RhCu4Al5 (No. 83) by PET-OMAD-S (machine-learned potential) (remark: doubtful: it relaxed to a cell whose proportions differ from the given one's by over 8%) -> lowest optical phonon at the zone centre (negative if imaginary) 99.99 cm⁻¹
pyrochlore Lu2Zr2O7 (No. 227) by DFT (PBEsol) (remark: without LO-TO splitting) -> top optical phonon 774 cm-1
ZnZr3 (No. 25) by rev-vdW-DF2 -> volume 20.7 Å³/atom
Ti5NbN6 (No. 164) by DFT (r2SCAN) -> energy of formation -1.82 eV/atom
MgHfZrPd (No. 99) by PET-OMat-S (machine-learned potential) -> volume 20.2 Å³/atom
YAuSe2 (R-3m) by DFT (PBEsol) -> hole mass (harmonic mean over directions) 0.386 m_e, shear modulus (Hill average) 7.11 GPa, Young's modulus (Hill average) 20.37 GPa, elastic constant C11 53.12 GPa, elastic constant C12 28.64 GPa
Y3LuCo4C4 (No. 121) by BEEF-vdW -> volume 15.0 Å³/atom
Rb5AuI4 (No. 139), +1.5% biaxial strain in the (001) plane, other dimensions held by HISS -> calculated band gap 3.56 eV
In2CF2 (P-3m1) by hybrid DFT (HSE06) -> calculated smallest direct gap 0.482 eV
LaNiBi (No. 216) by rMGGAC -> mean electron mass 0.51 m_e
fluorite-type strontium chloride (No. 225), -1.6% uniaxial strain along [110] by rVV10 -> volume 28.3 Å³/atom; vs measured: unstrained SrCl2 (Fm-3m): volume 28.30 Å³/atom (diffraction)
CdZn3Se3Te (No. 156) by r2SCAN+D4 (remark: doubtful: the gap is so narrow that the bands may be inverted) -> mean electron mass 0.10 m_e